With DFT-r2SCAN, we obtain for RuPd2NiSi4 [Pm] (-0.5% uniaxial strain along [010]) a longest Ru–X distance (X = first-shell neighbor) of 2.512 angstrom and an average lateral strain of 0.157 %.

Calculations on rhombohedral Hg2BiSbO6 [R-3, rhombohedral] with GW (G₀W₀@r2SCAN) yield a calculated Eg of 2.3 eV.

With DFT-PBEsol, we obtain for tetragonal RbMgCuTe2 [I-4m2, tetragonal] (+2% axial strain in the [110] direction) a strain energy of 0.877 meV/atom and a σ_uniaxial (tensile > 0) of 0.496 GPa.

Calculations on cubic ZrNi4In [F-43m, cubic] with PBEsol+U yield a density of electronic states g(E) within roughly 0.2 eV on either side of the Fermi level of 0.858 states/eV per atom.

Calculations on CuAu-type LiBi with TPSS yield a ΔEf of -0.4 eV/atom.

With mBEEF, we obtain for monoclinic Ta2W5 [C2/m, monoclinic] a ΔEf of -0.1 eV/atom.

With DFT-HSE06, we obtain for orthorhombic GeSi5 [C222, orthorhombic] (+3% biaxial (001) strain at constant perpendicular cell length) a calculated direct gap Eg,dir of 1.044 eV, a hole conductivity effective mass (directional harmonic mean) of 0.198 m_e, a strain energy of 23.72 meV/atom and a half-trace of the in-plane stress tensor (compression negative) of 5.909 GPa.

Calculations on a sheet of HfSn2S6 (+4.8% biaxial strain in its plane) with DFT-PBEsol yield an electron affinity (EA) of 5.8 eV.

Calculations on orthorhombic nickel germanide (biaxially strained by +1% in the (001) plane) with DFT-PBEsol yield a density of electronic states g(E) within roughly 0.2 eV on either side of the Fermi level of 0.272 states/eV per atom and a half-trace of the in-plane stress tensor (compression negative) of 2.400 GPa.

Calculations on cubic MgZrPd2 [Fm-3m, cubic] with PET-MAD-S 1.6 (machine-learned potential) yield an average volume per atom of 17 A^3/atom.

With DFT-PBEsol, we obtain for Co3AuSn2 [P-3m1] (spins ferromagnetic) an average volume per atom of 14 A^3/atom.

With WC, we obtain for hexagonal titanium monocarbide [P-6m2, hexagonal] a ΔEf of -0.2 eV/atom. Experimentally, TiC (cubic face-centered, Fm-3m) has a formation enthalpy of -43.9 kcal/mol.

With B3PW91, we obtain for monoclinic MnC2N2S2 [C2/m, monoclinic] (parallel (FM) spin order) a calculated Eg of 3.4 eV. When MnC2N2S2 (C2/m) is measured, the band gap is 4.2 eV (powder, diffuse reflectance).

Calculations on trigonal MgLaNi2Sn2 [P-3m1, trigonal] with MACE-MPA-0 (machine-learned potential) yield a B0 of 75 GPa.

Calculations on tetragonal Cs2Sr2AsSb [P4mm, tetragonal] with SevenNet-0 (machine-learned potential) (remark: doubtful: it relaxed to a cell whose proportions differ from the given one's by over 8%; without LO-TO splitting) yield a highest phonon wavenumber at q = 0 (without LO–TO splitting) of 122 cm-1.

With PBEsol+DMFT, we obtain for monoclinic Ni3AgSn3 [Cm, monoclinic] a maximum dynamically screened moment of a d shell in the paramagnetic state of 0.057 μ_B, a maximum equal-time d-shell moment of 0.960 μ_B and a quasiparticle mass renormalization of 1.220.